First-principles data

## NaAsSe<sub>2</sub> (R-3m, rhombohedral)
r2SCAN+rVV10 results
mean atomic volume: 22.7 A^3/atom
experimental value: NaAsSe2 (Pc): volume = 25.47 Å³/atom (100 K, diffraction)

## γ-MgAgSb, +1.2% (001) biaxial strain
MACE-MPA-0 (machine-learned potential) results
mean atomic volume: 23.9 A^3/atom
experimental value: unstrained MgAgSb (I-4c2): volume = 22.27 Å³/atom (diffraction)

## Ag<sub>6</sub>AsPS<sub>6</sub> (R3, rhombohedral)
r2SCAN results
mean atomic volume: 21.4 A^3/atom

## Zr<sub>3</sub>NbC<sub>4</sub> (R-3m, rhombohedral), +2.4% strain applied along the [1-100] axis
PBE results
mean atomic volume: 12.7 A^3/atom

## ordered CdSe<sub>0.25</sub>Te<sub>0.75</sub> (P3m1, trigonal), +1% (0001) biaxial strain
bond-order (force field) results
mean atomic volume: 32.7 A^3/atom

## Pb<sub>2</sub>TaSnO<sub>6</sub> (P4/mmm, tetragonal)
MACE-MPA-0 (machine-learned potential) results
mean atomic volume: 14.2 A^3/atom

## hcp V (P6<sub>3</sub>/mmc, hexagonal)
LDA results
mean atomic volume: 12.9 A^3/atom
experimental value: V (Im-3m): volume = 13.73 Å³/atom (diffraction)

## ZrSiTe (P4/nmm), +0.5% biaxial strain in the (100) plane
r2SCAN+rVV10 results
mean atomic volume: 22.9 A^3/atom
experimental value: unstrained ZrSiTe (P4/nmm): volume = 21.66 Å³/atom (295 K, diffraction)

## Ca<sub>2</sub>MgPbGe<sub>2</sub> (I-4, tetragonal)
PBE results
mean atomic volume: 28.9 A^3/atom

## SnSi4C5 (I-4)
LDA results
mean atomic volume: 10.9 A^3/atom

## NiSi (Fm-3m)
PBE results
mean atomic volume: 13.3 A^3/atom
experimental value: NiSi (Pnma): volume = 12.09 Å³/atom (diffraction)

## HfZrNb<sub>2</sub>O<sub>8</sub> (P2/m, monoclinic), +3% strain applied along the [010] axis
PBE results
mean atomic volume: 10.8 A^3/atom